DFT results

- YRh2PdGa4 in R-3m, neutral Ga-on-Pd antisite, 32-atom cell: r2SCAN+D3(BJ) density of states N(E) averaged over approximately E$_F$ ± 0.4 eV 0.422 states/eV per atom
- NbFe in Pm-3m: mBEEF density of states N(E) averaged over approximately E$_F$ ± 0.4 eV 0.826 states/eV per atom, DOS spin polarization near E$_F$ 40.69 %, max. atomic spin moment m$_s$ 1.818 Bohr magnetons
- B2 PdAl, substitutional Li on the Al site (LiAl), 1 out of 16: HSEsol density of states N(E) averaged over approximately E$_F$ ± 0.4 eV 0.263 states/eV per atom
- La$_6$CO$_5$ in C2/m: HISS density of states N(E) averaged over approximately E$_F$ ± 0.4 eV 0.289 states/eV per atom
- Sr2Pd5P2 in P4/mmm, neutral P vacancy, 36-atom cell: PBEsol density of states N(E) averaged over approximately E$_F$ ± 0.4 eV 0.374 states/eV per atom
- Mg$_2$YAu$_2$ in I4/mmm: PBEsol density of states N(E) averaged over approximately E$_F$ ± 0.4 eV 0.527 states/eV per atom
- YLuNBi in P4/nmm: r²SCAN density of states N(E) averaged over approximately E$_F$ ± 0.4 eV 0.091 states/eV per atom, mixing enthalpy with respect to P4/nmm Y$_2$NBi and P4/nmm Lu$_2$NBi 33.26 meV/atom
- BaNbAs in P4/nmm: r2SCAN+SOC density of states N(E) averaged over approximately E$_F$ ± 0.4 eV 0.411 states/eV per atom
- Sc$_2$InHf$_2$N$_5$ in C2/m, neutral N vacancy defect (VN) (next to 3 Hf and 3 Sc), 30 atoms per supercell: mTASK density of states N(E) averaged over approximately E$_F$ ± 0.4 eV 0.242 states/eV per atom
- SrLaRu$_2$Si$_2$ in P4mm, neutral Ru vacancy defect (VRu), 24 atoms per supercell: r²SCAN density of states N(E) averaged over approximately E$_F$ ± 0.4 eV 0.628 states/eV per atom
- Hf$_3$TiN$_4$ in Cmmm, substitutional Zr on the Hf site (ZrHf) (site 2 of 2), with 16.7% zirconium: SCAN density of states N(E) averaged over approximately E$_F$ ± 0.4 eV 0.343 states/eV per atom
- RuRhNiAl$_3$ in P4mm, substitutional Pb on the Al site (PbAl) (next to 6 Al, 4 Ni and 4 Ru), with 16.7% lead: WC density of states N(E) averaged over approximately E$_F$ ± 0.4 eV 0.377 states/eV per atom
- TiCo$_3$ in C2/m, substitutional Hf on the Ti site (HfTi) (site 1 of 2), 1 out of 9: r²SCAN (remark: doubtful) density of states N(E) averaged over approximately E$_F$ ± 0.4 eV 0.862 states/eV per atom, DOS spin polarization near E$_F$ -74.89 %, total spin magnetic moment of the cell 26.87 Bohr magnetons, max. atomic spin moment m$_s$ 1.506 Bohr magnetons
- NbMo$_3$SSe$_7$ in P3m1, neutral Mo vacancy defect (VMo) (site 2 of 3), 36 atoms per supercell: r²SCAN density of states N(E) averaged over approximately E$_F$ ± 0.4 eV 0.390 states/eV per atom
- Zr$_5$Co$_2$Ga in I4/mcm, substitutional Al on the Ga site (AlGa), 1 out of 4: MS-PBEl density of states N(E) averaged over approximately E$_F$ ± 0.4 eV 1.128 states/eV per atom
- A15 Mo$_3$Ge: PBEsol density of states N(E) averaged over approximately E$_F$ ± 0.4 eV 0.480 states/eV per atom
- TiCo in Pm-3m: PBEsol density of states N(E) averaged over approximately E$_F$ ± 0.4 eV 1.133 states/eV per atom, DOS spin polarization near E$_F$ 11.90 %, max. atomic spin moment m$_s$ 0.768 Bohr magnetons
- Ti$_2$SiGe$_3$ in C222: LDA density of states N(E) averaged over approximately E$_F$ ± 0.4 eV 0.397 states/eV per atom
- Ge2Si3C5, sheet: MVS density of states N(E) averaged over approximately E$_F$ ± 0.4 eV 0.101 states/eV per atom
- TiRh$_7$ in Fm-3m: PBEsol density of states N(E) averaged over approximately E$_F$ ± 0.4 eV 0.980 states/eV per atom
- L12 Fe3Ga in Pm-3m: HSE03 density of states N(E) averaged over approximately E$_F$ ± 0.4 eV 0.502 states/eV per atom, DOS spin polarization near E$_F$ -47.99 %, max. atomic spin moment m$_s$ 3.034 Bohr magnetons; vs measured: Fe3Ga (Fm-3m): ordered moment 1.7 μB (for Fe)
- TaMo$_3$Se$_7$Te in P3m1: r²SCAN density of states N(E) averaged over approximately E$_F$ ± 0.4 eV 0.224 states/eV per atom
- A15 Ta3Au in Pm-3n: r2SCAN+SOC density of states N(E) averaged over approximately E$_F$ ± 0.4 eV 1.030 states/eV per atom
- Ti$_4$NbCN$_4$ in I4/mmm, neutral antisite Ti on the Nb sublattice (TiNb), 50 atoms per supercell: HSE06 density of states N(E) averaged over approximately E$_F$ ± 0.4 eV 0.334 states/eV per atom
- Ba$_2$Ti$_6$O$_{13}$ in C2/m, substitutional La on the Ti site (LaTi) (site 3 of 3), 1 out of 12: vdW-DF-cx density of states N(E) averaged over approximately E$_F$ ± 0.4 eV 0.281 states/eV per atom
- LaCuO3 in R-3c, Bi substituting for Cu, 1 in 8: r²SCAN density of states N(E) averaged over approximately E$_F$ ± 0.4 eV 0.253 states/eV per atom
- Ba$_2$Ga$_3$Al in Fmmm, substitutional K on the Ba site (KBa) (next to 4 Al and 8 Ga), 1 out of 8: HSE06 density of states N(E) averaged over approximately E$_F$ ± 0.4 eV 0.465 states/eV per atom
- Mg$_4$Ir$_2$GeSi in P-6m2: PBEsol density of states N(E) averaged over approximately E$_F$ ± 0.4 eV 0.275 states/eV per atom
- MnPdAl$_2$ in P4/mmm, neutral antisite Al on the Mn sublattice (AlMn), 32 atoms per supercell: PBEsol density of states N(E) averaged over approximately E$_F$ ± 0.4 eV 0.484 states/eV per atom, DOS spin polarization near E$_F$ -27.92 %, total spin magnetic moment of the cell 13.29 Bohr magnetons, max. atomic spin moment m$_s$ 2.018 Bohr magnetons
- WRu$_3$Si$_2$ in P4/mmm: BLYP density of states N(E) averaged over approximately E$_F$ ± 0.4 eV 0.410 states/eV per atom
- Hf$_9$Zr$_{13}$Ta$_2$N$_{24}$ in P31m, pair arrangement: intermediate: PBEsol density of states N(E) averaged over approximately E$_F$ ± 0.4 eV 0.272 states/eV per atom
- Sc$_2$CuSi$_3$ in Fmmm: HSEsol density of states N(E) averaged over approximately E$_F$ ± 0.4 eV 0.260 states/eV per atom